First-principles data

AlB2-type BaGa₂ / PBE / volume 29 A^3/atom
LiFeSnO4 [Cmc21] / r²SCAN+U / volume 11 A^3/atom
MnCrSe₂Br [Pnma, #62] / r2SCAN / volume 23 A^3/atom
LiFeO₂ [P4/mbm, #127] / r²SCAN+U / volume 11 A^3/atom
GaSBr [P3m1] / r²SCAN+rVV10 / volume 25 A^3/atom
ZnCoSeS [I2₁2₁2₁, #24] / r2SCAN / volume 20 A^3/atom
MgSO₃·6H₂O [R3, #146] / r²SCAN+rVV10 / volume 9 A^3/atom [expt.: volume = 8.90 Å³/atom (diffraction)]
CdGaAlTe₄ [Pc, #7] / r²SCAN+rVV10 / volume 32 A^3/atom